{"formula": "Co4Ga3Ge", "sg": "Im-3m", "xc": "r2SCAN", "remark": "the magnetic order is undecided", "maximum magnetic moment on an individual atom [μB]": 0.84, "spontaneous magnetization [T]": 0.00, "absolute value of the spin polarization at E_F [%]": 0.00, "energy advantage of parallel spin alignment over the best alternative arrangement [meV per magnetic atom]": -1}
{"formula": "Co3In2O8", "sg": "C2/m", "xc": "r2SCAN", "remark": "the magnetic order is undecided", "maximum magnetic moment on an individual atom [μB]": 0.32, "spontaneous magnetization [T]": 0.09, "absolute value of the spin polarization at E_F [%]": 100, "energy advantage of parallel spin alignment over the best alternative arrangement [meV per magnetic atom]": 3}
{"formula": "TeSeO4", "sg": "Ima2", "case": "(10-1) surface plane", "xc": "r2SCAN", "γ_surf [J/m^2]": 0.40}
{"formula": "LiNbO3-type MgTiO3", "sg": "R3c", "xc": "r2SCAN", "magnetic moment per atom [μ_B/atom]": 0.00}
{"formula": "Ti5Sb", "sg": "C2/m", "xc": "r2SCAN", "heat of formation [eV per atom]": -0.22}
{"formula": "Ba4Ir2O9", "sg": "P-3m1", "xc": "r2SCAN", "heat of formation [eV per atom]": -2.08}
{"formula": "Ti3TaN", "sg": "Pm-3m", "case": "j: 0.0, double counting: fixed, bands: pbesol, kelvin: 600", "xc": "PBEsol+DMFT at 600 K with J = 0 eV and a fixed double counting, paramagnetic", "E_g (DMFT, paramagnetic) [eV]": 0.0, "m*/m_band (DMFT)": 1.10, "Sommerfeld coefficient γ per formula unit from DMFT [mJ/(mol K²)]": 7.1, "DMFT long-time local moment along one axis in the paramagnetic state, maximum over sites [μB]": 0.10, "maximum root-mean-square z component of the instantaneous local moment in DMFT [μB]": 1.45}
{"formula": "Li2BeI4", "sg": "I-42m", "xc": "HSE06", "theoretical E_g^dir [eV]": 5.31, "theoretical band gap with SOC [eV]": 4.95}
{"formula": "Al2V4O9", "sg": "P-3c1", "xc": "HSE06", "theoretical E_g^dir [eV]": 2.38, "ρ [g/cm^3]": 4.66, "E_compound − E_competing phases [meV/atom]": 30}
{"formula": "KMgPO4·H2O", "sg": "Pc", "xc": "r²SCAN+rVV10", "ρ [g/cm^3]": 2.73, "cohesive energy (E_coh) [eV per atom]": 4.80}
{"formula": "GaSiO3", "sg": "P1", "xc": "r2SCAN", "modulus of elasticity in shear [GPa]": 24, "E [GPa]": 59}
{"formula": "MoO3", "sg": "P4/nmm", "xc": "r²SCAN+U", "theoretical VBM–CBM gap [eV]": 0.30, "expt.": "MoO3 (α, Pnma): band gap = 3.1 eV"}
{"formula": "CrTi2O5", "sg": "C2/c", "xc": "r2SCAN", "maximum magnetic moment on an individual atom [μB]": 2.34, "spontaneous magnetization [T]": 0.28, "energy advantage of parallel spin alignment over the best alternative arrangement [meV per magnetic atom]": 22}
{"formula": "cubic CdTe", "xc": "r²SCAN+rVV10", "bulk elastic modulus [GPa]": 42, "expt.": "bulk modulus = 42 GPa (zincblende)"}
{"formula": "RbCu2Br3", "sg": "Cmcm", "xc": "r²SCAN+rVV10", "magnetic moment per atom [μ_B/atom]": 0.00}
{"formula": "Lu4Hf3O12", "sg": "P-1", "xc": "r2SCAN", "bulk elastic modulus [GPa]": 185}
{"formula": "NiSnSb", "sg": "P21/c", "xc": "r2SCAN", "magnetic moment per atom [μ_B/atom]": 0.00}
{"formula": "Ti2CrRh", "sg": "P4/mmm", "case": "(111) surface plane", "xc": "r2SCAN", "γ_surf [J/m^2]": 2.45}
{"formula": "ordered CaSe0.8S0.2", "sg": "Immm", "xc": "r2SCAN", "bulk elastic modulus [GPa]": 54}
{"formula": "TmFe4B", "sg": "P6/mmm", "xc": "r2SCAN", "ρ [g/cm^3]": 8.70, "E_compound − E_competing phases [meV/atom]": 21, "density of states at the Fermi level [per eV per atom]": 0.37}
{"formula": "Bi2GeTe4", "sg": "R-3m", "case": "(0001) surface", "xc": "r²SCAN+rVV10", "E_vac − E_VBM [eV]": 5.40}
{"formula": "LuMg2Cr3S8", "sg": "R-3m", "case": "(01-15) surface plane", "xc": "r2SCAN", "remark": "may be polar", "γ_surf [J/m^2]": 0.86}
{"formula": "dolomite-type MnSn(BO3)2", "xc": "r²SCAN+U", "maximum magnetic moment on an individual atom [μB]": 4.33, "spontaneous magnetization [T]": 0.00, "energy advantage of parallel spin alignment over the best alternative arrangement [meV per magnetic atom]": -1, "expt.": "saturation moment per atom = 0.502 μB (powder, in a saturating field, 1.8 K, saturation magnetization in fields up to 14 T)"}
{"formula": "Ge3Te4", "sg": "P-3m1", "xc": "r²SCAN+rVV10", "ρ [g/cm^3]": 6.03, "E_compound − E_competing phases [meV/atom]": 48, "cohesive energy (E_coh) [eV per atom]": 3.18, "density of states at the Fermi level [per eV per atom]": 0.56}
{"formula": "alpha-Cu(IO3)2", "case": "transition: Néel", "xc": "HSE06 fit to orders", "mean-field T_N from exchange constants fitted to magnetic orderings in HSE06 [K]": 4, "Curie-Weiss temperature from HSE06 energy mapping [K]": 1, "spin-wave bandwidth (HSE06, total-energy mapping) [meV]": 4, "spin-wave speed c from a spin model fitted to HSE06 energies of magnetic orderings [km/s]": 1.0, "expt.": "Curie-Weiss temperature = -2.5 K (fitted from 8 to 300 K, by magnetic susceptibility, on a powder)"}
{"formula": "SrCu2Se2", "sg": "P-3m1", "xc": "derived from r²SCAN and from AFQMC on cohesion (with the RPA's size correction)", "volume-normalised AFQMC cohesive energy [eV/Å³]": 0.1804}
{"formula": "InV2O6", "sg": "Cm", "xc": "HSE06", "heat of formation [eV per atom]": -2.26}
{"formula": "DyCuSn", "sg": "P63mc", "xc": "r2SCAN", "heat of formation [eV per atom]": -0.68}
{"formula": "Pt12Si5", "sg": "I4/m", "xc": "r2SCAN", "heat of formation [eV per atom]": -0.58}
{"formula": "Mn2V3O8", "sg": "P63mc", "xc": "r2SCAN", "modulus of elasticity in shear [GPa]": 52, "E [GPa]": 139}
{"formula": "Fe6Ge5", "sg": "C2/m", "xc": "PBEsol+DMFT at 600 K with a fixed double counting", "magnetic-ion PDOS normalized to the total DOS at the poorer DMFT gap edge (0 when the gap is absent or determined by a wide band) [%]": 0.00, "mean persistent Fe moment (DMFT) [μB]": 1.12}
{"formula": "ZrMoO4", "sg": "Cmmm", "xc": "PBEsol+DMFT at 600 K", "magnetic-ion PDOS normalized to the total DOS at the poorer DMFT gap edge (0 when the gap is absent or determined by a wide band) [%]": 0.00}